Compound  Space group  Case  Theory  Remark  Result  experiment
CuInSn2P4  I-4  -  GGA-PBEsol  -  calculated band-gap energy 0.18 eV  -
C15 ZrV2  -  -  GGA-PBEsol  -  near-Fermi-level density of states (DOS, window half-width ≈ 0.2 eV) 2.065 states/eV per atom  -
ScLuGa2O6  P-3m1  at 5 GPa  GGA-PBEsol  -  calculated band-gap energy 2.88 eV  -
B1 LiH  -  -1.2% biaxial strain in the (111) plane  MACE-MPA-0 (machine-learned potential)  -  mean atomic volume 7.8 A^3/atom  unstrained LiH (Fm-3m): volume 8.16 Å³/atom (diffraction)
NbIr  Pmma  -  TPSS  -  near-Fermi-level density of states (DOS, window half-width ≈ 0.2 eV) 0.988 states/eV per atom; ⟨vF⟩ 4.131 10⁵ m/s  -
TiNbCN  P4/mmm  -  PET-OMAD-S (machine-learned potential)  -  compression modulus 275 GPa  -
RuCo11  Pmm2  -  PW91  -  net magnetization 1.39 μB per atom  -
CdMg6Se2Te5  R3m  -  GGA-PBE  -  hole effective mass (harmonic mean over directions) 0.393 m_0  -
Sc3AlGaN5  Imm2  -  MACE-MPA-0 (machine-learned potential)  -  mean atomic volume 10.6 A^3/atom  -
ordered Hf0.5Zr0.5Se2  Cmmm  -  GGA-PBEsol  -  crystal density 6.335 g/cc; mean nearest-neighbour (NN) spacing 2.613 Å; a 9.026 Å; unit-cell parameter b 9.036 Å; unit-cell edge length c 3.764 Å; avg. NN distance at the Zr site (6 neighbors) 2.652 Å  -
ordered Cd0.5Zn0.5Te  P3m1  -3% biaxial strain in the (0001) plane  GGA-PBEsol  -  lowest optical phonon frequency at Γ (imaginary shown as negative) 30.58 cm-1  -
InAlSb2  P-4m2  -  r2SCAN+D3(BJ)  doubtful: it includes the strain energy of another functional's geometry  formation energy per atom -0.20 eV per atom  -
ScAlSi2O7  C2  +0.75% biaxial strain in the (100) plane  SevenNet-l3i5 (machine-learned potential)  -  total energy per atom referenced to zero strain 0.912 meV/atom; mean in-plane normal stress in the tension-positive convention 1.815 GPa  -
GeC5Si2  Cm  -2% uniaxial strain along [100]  r²SCAN  -  a 9.667 Å; unit-cell parameter b 2.992 Å; unit-cell edge length c 5.237 Å; crystal density 4.193 g/cc; mean nearest-neighbour (NN) spacing 1.735 Å; shortest C–X distance (X in the first shell) 1.557 Å  -
ordered GaTe0.5Se0.5  P42/mcm  -  GGA-PBEsol  doubtful: it includes the strain energy of another functional's geometry  ΔE vs. Fmmm order -4.951 meV/atom  -
rutile TaO2  P42/mnm  -0.5% biaxial strain in the (001) plane  r²SCAN  -  near-Fermi-level density of states (DOS, window half-width ≈ 0.2 eV) 0.362 states/eV per atom; total energy per atom referenced to zero strain 1.173 meV/atom; mean in-plane normal stress in the tension-positive convention -2.553 GPa  -